First-principles data

ordered W$_{0.5}$Mo$_{0.5}$S$_{2}$ in P-6m2, under biaxial strain of +2% in the (0001) plane, other dimensions fixed by PET-OMat-S+D3(BJ) (machine-learned potential) → energy relative to the unstrained cell 11.53 meV/atom, mean in-plane stress, positive in tension 5.124 GPa
TiVO$_{3}$ in R-3 by PBE → volume 10 Å³/atom
LiFeNb$_{2}$O$_{6}$ in Pmm2, at a pressure of 8 GPa by r2SCAN → volume 11 Å³/atom
Mn$_{3}$Fe$_{3}$Cd$_{2}$ in P-6m2 by r2SCAN → net magnetic moment 2.2 μB/atom
ferroelectric orthorhombic HfO$_{2}$ by PET-MAD-S 1.6 (machine-learned potential) → volume 11 Å³/atom; vs measured: HfO2 (P21/c): volume = 11.53 Å³/atom (diffraction)
Cu$_{2}$ScAlO$_{4}$ in P-3m1 by SevenNet-0 (machine-learned potential) (remark: without LO-TO splitting) → highest zone-center phonon frequency 733 cm-1
MgCd$_{2}$Te$_{3}$ in P3m1, biaxial ε$_{∥}$ = +2%, (0001) plane by PBEsol → lowest optical phonon at the zone centre (negative if imaginary) 24.22 cm⁻¹
ZnGeP2 in Pna21 by PET-OMat-S+D3(BJ) (machine-learned potential) → volume 20 Å³/atom; vs measured: ZnGeP2 (I-42d): volume = 20.05 Å³/atom (diffraction)
MgS in P6$_{3}$mc by revTPSS → computed smallest direct gap 3.699 eV
PbTi2SnO6 in P4mm, +0.75% biaxial strain in the (110) plane by r2SCAN → lattice constant a 5.419 Å, lattice constant c 4.571 Å, density 6.403 g/cm³, mean distance to the nearest neighbour 1.969 Å, shortest distance from Ti to its first shell of neighbours 1.731 Å, longest distance from Ti to its first shell of neighbours 1.731 Å
Hf3ZrO8 in Amm2, +0.8% uniaxial strain along [100] by PBE → mean electron effective mass 0.86 m_e
trigonal Se in P3221 by PBE (remark: doubtful) → volume 30 Å³/atom; vs measured: volume = 27.10 Å³/atom (diffraction)
KSc2TaO6 in P4mm by RPBE → hole mass (harmonic mean over directions) 1.822 m_e
rock-salt TiN in Fm-3m by optB86b-vdW → volume 9 Å³/atom; vs measured: volume = 9.51 Å³/atom (diffraction)
GeTiO$_{4}$ in Cmmm by r2SCAN → formation energy -2.6 eV/atom
Zr$_{3}$N$_{4}$ in I-43d by r2SCAN → volume 16 Å³/atom
Gd$_{3}$Pt$_{2}$Ga$_{9}$ in Immm by PBE+U → lattice constant a 4.257 Å, lattice constant b 10.13 Å, lattice constant c 12.40 Å
Ga$_{2}$AlB$_{3}$P$_{6}$ in Amm2 by r2SCAN+D3(BJ) (remark: doubtful: it includes the strain energy of another functional's geometry) → formation energy 0.4 eV/atom
NbSiC$_{2}$ in P3m1 by PET-OMAD-S (machine-learned potential) → elastic constant C44 36.39 GPa, Poisson's ratio (Hill average) 0.342, longitudinal speed of sound in a polycrystal 7.649 km/s, transverse speed of sound in a polycrystal 3.748 km/s, elastic Debye temperature 544.6 K
CaMg2N2 in P-3m1 by PBE+D3(BJ) (remark: without LO-TO splitting) → highest zone-center phonon frequency 503 cm-1
ZnCdNi$_{4}$O$_{8}$ in F-43m, same cell size and shape as ZnCdRh$_{4}$O$_{8}$ by PBEsol → mean distance to the nearest neighbour 2.024 Å, mean distance from the Ni site to its 6 nearest neighbours 2.009 Å
Hf$_{2}$Co$_{2}$Ga in P4/mbm by PBE → lattice constant a 6.900 Å, lattice constant c 3.296 Å
ZnSiN$_{2}$ in P3m1, at a pressure of 9 GPa by LDA (remark: without LO-TO splitting) → highest zone-center phonon frequency 1058 cm-1
NaSH in Pbcm by PBE0@PBE → computed band gap 5.0 eV
InGa$_{3}$Al$_{2}$N$_{6}$ in P3m1 by PBEsol → hole mass (harmonic mean over directions) 0.562 m_e
MoRu in P-6m2, biaxial ε$_{∥}$ = -3.6%, (0001) plane by LDA → density of states within about 0.2 eV of the Fermi level 0.759 states/eV per atom, mean Fermi velocity 6.079 10⁵ m/s
CdSnSeTe in P3m1 by PET-OMat-S (machine-learned potential) → elastic constant C44 10.82 GPa, Poisson's ratio (Hill average) 0.363, longitudinal speed of sound in a polycrystal 2.720 km/s, transverse speed of sound in a polycrystal 1.262 km/s, elastic Debye temperature 128.8 K
WMoS3Se in P3m1, -1% biaxial strain in the (0001) plane by PBE+D3(BJ) → volume 18 Å³/atom
LiSrGaP$_{2}$ in I-4m2 by WC → computed band gap 0.7 eV
Fe$_{2}$OF$_{3}$ in Cmcm by PBEsol (remark: not the ground state; doubtful) → net magnetic moment 1.5 μB/atom
BaSrF2I2 in R-3m by PBEsol → hole mass (harmonic mean over directions) 0.745 m_e
Tl$_{2}$MoO$_{6}$ in P-31m, same cell size and shape as In$_{2}$MoO$_{6}$ by HSE06@PBE → computed band gap 2.9 eV